Simulation summary

rev-vdW-DF2 predicts that (SF6)7(SeF6) (space group Im-3m) has a heat of formation of -1.76 eV/atom. r2SCAN+rVV10 gives the (131) surface of Pb2BiAsTe2 (space group C2/c) a valence band maximum below the vacuum level of 4.51 eV. LDA predicts that Ac₄GeTe₃ (space group Cmmm, orthorhombic) has an atomic volume of 34.9 A^3/atom. r2SCAN gives L12 Ni₃Cu a density ρ of 9.30 g/cc, a formation energy with respect to competing phases of 54 meV atom⁻¹, a cohesive energy E_c of 4.41 eV/atom and a density of states at the Fermi energy of 0.83 per eV per atom. HSE06 predicts that Ag2CdSiS4 (space group I-42m) has a computed minimum direct band gap of 2.25 eV. Experimentally, Ag2CdSiS4 (Pmn21) has a band gap of 2.56 eV (powder, diffuse reflectance). r2SCAN+rVV10 predicts that a (1 0 0)-oriented surface of SrGa(HAsO₄)(AsO₄)·2H₂O (space group P2₁, monoclinic) has an E_surf of 0.77 J/m2. r2SCAN+U gives ZrTi₇V₁₆O₃₂ (space group I-42m, tetragonal) a net spin moment of 0.00 μ_B/atom. the study of adsorption in HSE06 (starting from r2SCAN's structures) predicts that a (0001)-oriented surface of T2-MgAl₂C₂ has a CO adsorption energy (HSE06) of -0.89 eV. a hydrogen-like model (on r2SCAN's band mass) gives interstitial Ca in Ga4SiO8 (space group C2/m) (remark: a hydrogen-like estimate) a donor transition level below the conduction band minimum of 0.04 eV and a depth ΔE of the deepest defect level from the closer of E_c and E_v of 0.16 eV. r2SCAN predicts that Li₂Sr₂Nb₃O₁₀ (space group I4/mmm, tetragonal) has a net spin moment of 0.00 μ_B/atom. r2SCAN gives Mg₇NbBe₈Si₁₆P₃₂ (space group I-4, tetragonal) a shear modulus of elasticity of 48 GPa and a tensile modulus of 121 GPa. r2SCAN+rVV10 predicts that Cs₂SbF₅ (space group Cmcm, orthorhombic) has a heat of formation of -2.89 eV/atom.